Computed values

Compound; Symmetry; Case; Functional; Result; lab value
LaTe3S; P4/nmm, No. 129; -; r²SCAN+rVV10; difference between the maximum and minimum plasma frequencies 7.61 eV; -
As2S3; P-3m1; -; r²SCAN+rVV10; "shear modulus G 24 GPa; Young modulus 61 GPa"; "As2S3 (amorphous): shear modulus 6.1 GPa; As2S3 (amorphous, glass): Young's modulus 16 GPa"
Na2CdF4; Fd-3m, No. 227; -; DFT-r2SCAN; "ρ 3.83 g/cc; energy relative to competing phases 70 meV per atom; cohesive energy 3.65 eV atom⁻¹"; -
Ag6NiGe2O6; P-31m, No. 162; -; r²SCAN, for the best-conducting or the mean polarisation; "photon energy at which the imaginary part of the interband dielectric function reaches 1 (highest-conductivity polarization or polarization average) 3.08 eV; lowest plasmon excitation energy (polarization-averaged or polarized along the best-conducting direction) 2.41 eV"; -
CuAu-ordered CuInS2; -; -; DFT-HSE06; calculated energy band gap 1.12 eV; CuInS2 (chalcopyrite, I-42d): band gap 1.53 eV (single crystal, 300 K, spectroscopic ellipsometry)
B3O2F5; Cc, No. 9; -; DFT-r2SCAN; net magnetization 0.00 μ_B/atom; -
MgIn2SnN4; Pmn21, No. 31; (120) surface plane; DFT-r2SCAN; specific surface energy 1.58 J m⁻²; -
hexagonal CdTe; -; temperature: 900, bands: hse06, carriers: electrons, doping: 19; strained cells' levels (r²SCAN, without spin-orbit coupling); conduction-band deformation potential 5.3 eV; -